First-principles data

[r²SCAN-L] BaCu3O4 in Cmmm, #65, uniaxial ε_[001] = +2.25%, ε⊥ = 0 (remark: doubtful): net spin moment = 0.1 μB per atom
[HSE06] chalcopyrite MgGeAs2, (100) plane strained biaxially by +1.2%: c = 11.24 Å, ρ = 4.113 g/cm3, mean NN distance = 2.488 Å, min. Mg–1NN distance = 2.622 Å, maximum first-shell bond length around magnesium = 2.625 Å, (100) out-of-plane strain = -1.207 %
[MACE-MPA-0 (machine-learned potential)] Pd5Pt in P-62m, on the lattice of Pd5Ni: bulk modulus = 204 GPa
[r²SCAN+rVV10] 4Hb-TaS2 in P6_3/mmc, #194, (0001) plane strained biaxially by +1.5%: DOS within ~0.4 eV of EF = 0.530 states/eV per atom
[r2SCAN] SrAg2S2 in I4/mmm (remark: doubtful): hole effective mass mh* harmonically averaged over directions = 0.667 mₑ
[SevenNet-l3i5 (machine-learned potential)] Pb3H4Br2 in P-3m1, #164 (remark: without LO-TO splitting): maximum zone-center phonon frequency (no LO-TO splitting) = 884 cm⁻¹
[r2SCAN] ScIn2SiO2 in C2/c, #15, at p = 1 GPa: atomic volume = 18 Å³ per atom
[r2SCAN] BaCaTi2O6 in P4/mmm: computed E_gap = 2.2 eV
[r2SCAN] B5PN2Sb2 in I-4m2: formation energy = 0.4 eV per atom
[r²SCAN+rVV10] Na2Li2MgZnTe4 in Cm, #8, uniaxially strained by +3.6% along [010]: electron band mass = 0.20 mₑ
[PBEsol] LuInAl2O6 in P4/mmm, #123: DOS within ~0.2 eV of EF = 0.099 states/eV per atom
[PBEsol] TiRu5Al4 in P4/mmm, #123, at p = 2.5 GPa: computed E_gap = 0.0 eV
[PBEsol] LaRu4Sb12 in Im-3, #204, uniaxial ε_[001] = +1.5%, ε⊥ = 0: DOS within ~0.4 eV of EF = 0.522 states/eV per atom, strain energy Es = 3.325 meV per atom, applied uniaxial stress (σ > 0 for tension) = 3.010 GPa
[rVV10] C3H6N8 in P-1, #2, at p = 2 GPa (remark: doubtful: the cell isn't fully relaxed): lowest optical phonon frequency at Γ (imaginary shown as negative) = 61.36 cm⁻¹
[r²SCAN+rVV10] Ti4S4Se3Te in P3m1: DOS within ~0.4 eV of EF = 0.352 states/eV per atom
[PBEsol] Sc8Te3Se in Amm2, #38: bulk modulus = 80 GPa
[LDA] ReRu2Sb in I4/mmm: lowest optical phonon frequency at Γ (imaginary shown as negative) = 53.82 cm⁻¹
[r2SCAN] NbNi7 in Fm-3m, #225 (remark: doubtful): formation energy = 0.0 eV per atom
[vdW-DF2] Cr2Ni2C in R-3m, #166: atomic volume = 11 Å³ per atom
[PBEsol] Ba2Pd3P3 in Immm, #71: DOS within ~0.4 eV of EF = 0.383 states/eV per atom, shear modulus (VRH average) = 43.45 GPa, Young's modulus (Voigt–Reuss–Hill average) = 113.2 GPa, polycrystalline Poisson's ratio ν (Hill average) = 0.303, isotropic aggregate VP = 4.641 km/s, aggregate shear-wave velocity VS = 2.468 km/s
[r2SCAN] LiAgScAlS4 in I-4, #82, cell parameters taken from LiAgAlGaS4: shear modulus (VRH average) = 12.63 GPa, Young's modulus (Voigt–Reuss–Hill average) = 35.59 GPa, C11 = 80.85 GPa, C12 = 62.84 GPa, C13 = 60.44 GPa
[AM05] L12 Pt3Sn in Pm-3m, +1% uniaxial strain along [111]: atomic volume = 16 Å³ per atom; vs experiment: unstrained Pt3Sn (Pm-3m): volume 16.00 Å³/atom (diffraction)
[PET-OMat-S (machine-learned potential)] HfMnRhIr in P-42m, #111 (remark: without LO-TO splitting): maximum zone-center phonon frequency (no LO-TO splitting) = 224 cm⁻¹
[PBEsol] Cd3Zn5Te8 in R3m: hole effective mass mh* harmonically averaged over directions = 0.229 mₑ
[optB86b-vdW] CTe2 in R-3c, #167 (remark: doubtful: it includes the strain energy of another functional's geometry): formation energy = 1.2 eV per atom
[PBEsol] ZrScRu7 in Cm, #8: formation energy = -0.1 eV per atom
[r2SCAN] Ag2CdSiSe4 in I-42m: θD from the mean sound velocity = 186.0 K
[r2SCAN] Mn3NiS6 in R-3 (remark: doubtful): DOS within ~0.2 eV of EF = 0.303 states/eV per atom, spin polarization near EF = 99.95 %, largest local magnetic moment (spin contribution) = 3.898 μB
[PBEsol] SiTe2 in I4/mcm, #140 (remark: doubtful): DOS within ~0.2 eV of EF = 0.425 states/eV per atom
[HSE06] Ag2CuAu9 in C2/m, #12, (100) plane strained biaxially by +0.75%: DOS within ~0.4 eV of EF = 0.222 states/eV per atom, strain energy Es = 1.137 meV per atom, average of the two in-plane principal stresses (tension taken as positive) = 1.367 GPa
[evGW0@r²SCAN] rocksalt KBr, uniaxial ε_[111] = +3%, ε⊥ = 0: computed E_gap = 7.7 eV; vs experiment: unstrained KBr (Fm-3m): band gap 7.6 eV
[PBEsol] Cr2Rh3Cu in P4/mmm, #123: DOS within ~0.2 eV of EF = 0.998 states/eV per atom